DFT results

formula & space group & case & method & result & experiment \\
\hline
rhombohedral SbGaP$_2$ & R3m, no. 160 & - & PBEsol & density of electronic states g(E) within roughly 0.2 eV on either side of the Fermi level 0.160 states/eV per atom; average Fermi velocity 4.780 10⁵ m/s & - \\
ScCuS2 & P3m1 & - & PBE0 & computed lowest direct bandgap 3.375 eV & smallest direct gap = 2.3 eV (optical absorption) \\
trigonal InAlPAs & P3m1, no. 156 & biaxially strained by +2.4% in the (0001) plane & GFN1-xTB (tight binding) & V/N 25 Å³ per atom & - \\
tetragonal V$_2$TaNbC$_4$ & P4/mmm, no. 123 & - & MACE-MPA-0 (machine-learned potential) & V/N 10 Å³ per atom & - \\